GGA-PBEsol run on O3 Pb1 Ru1 in #221 finished: volume = 12.1 Å^3/atom
PET-MAD-S 1.6+D3(BJ) (machine-learned potential) run on cubic NaTaO3 in #221, at 8 GPa finished: volume = 11.7 Å^3/atom [measured: NaTaO3 (Pm-3m) at ambient pressure: volume = 12.15 Å³/atom (diffraction)]
GFN1-xTB (tight binding) run on GaAl4P5 in Imm2 finished: volume = 21.6 Å^3/atom
vdW-DF-cx run on As1 F8 Ta1 in #65, at 1.5 GPa finished: volume = 13.9 Å^3/atom
rigid-ion Morse (force field) run on SnSi2O6 in C2 finished: volume = 14.8 Å^3/atom
GGA-PBEsol run on Cu2 In1 O4 Sc1 in #12, +2% biaxial strain in the (010) plane finished: volume = 13.5 Å^3/atom
GGA-PBEsol run on Ge3SiO8 in C2/m finished: volume = 9.0 Å^3/atom
GGA-PBE run on orthorhombic BaTiO3 finished: volume = 13.6 Å^3/atom [measured: volume = 12.87 Å³/atom (diffraction)]
SevenNet-0 (machine-learned potential) run on MgZnSi4O10 in Amm2 finished: volume = 9.8 Å^3/atom
AM05 run on CuAl in Pm-3m finished: volume = 13.0 Å^3/atom [measured: CuAl (C2/m): volume = 14.03 Å³/atom (diffraction)]
SevenNet-l3i5 (machine-learned potential) run on Mn1 Ni3 Pd1 Pt3 in #99 finished: volume = 13.9 Å^3/atom
GGA-PBE run on NiMo in P4/mmm finished: volume = 13.2 Å^3/atom
PET-OMAD-S (machine-learned potential) run on Al1 Cu1 Se4 Si1 in #82 finished: volume = 22.0 Å^3/atom
PET-OMat-S (machine-learned potential) run on wurtzite CdTe in #186, at 2 GPa finished: volume = 34.6 Å^3/atom [measured: CdTe (F-43m) at ambient pressure: volume = 34.01 Å³/atom (diffraction)]
GGA-PBEsol run on O1 Pb2 S1 in #166 finished: volume = 21.1 Å^3/atom
r²SCAN run on Cu2 La1 Sn2 in #129, +3% uniaxial strain along [001] finished: volume = 21.7 Å^3/atom [measured: unstrained Cu2 La1 Sn2 (P4/nmm): volume = 20.94 Å³/atom (diffraction)]
r²SCAN+D3(BJ) run on Sn1 Te4 Zr1 in #164 finished: volume = 31.9 Å^3/atom
Stillinger-Weber (force field) run on Se1 Te2 Zn3 in #156 finished: volume = 26.5 Å^3/atom
PET-OMat-S (machine-learned potential) run on calcite CaCO3 in R-3c, +0.8% biaxial strain in the (0001) plane finished: volume = 12.8 Å^3/atom [measured: unstrained CaCO3 (R-3c): volume = 12.27 Å³/atom (diffraction)]
PET-OMat-S (machine-learned potential) run on Ag1 Sr1 Zn2 in #123 finished: volume = 22.6 Å^3/atom
SevenNet-l3i5 (machine-learned potential) run on Ge1 Pb2 S3 in #164, -1.2% biaxial strain in the (0001) plane finished: volume = 24.5 Å^3/atom
r²SCAN run on SrGa2 in P6/mmm finished: volume = 25.7 Å^3/atom
optB88-vdW run on Mg3ZnO4 in R-3m finished: volume = 9.8 Å^3/atom
PET-MAD-S 1.6 (machine-learned potential) run on Ge3 Pt4 Si1 in #6 finished: volume = 16.1 Å^3/atom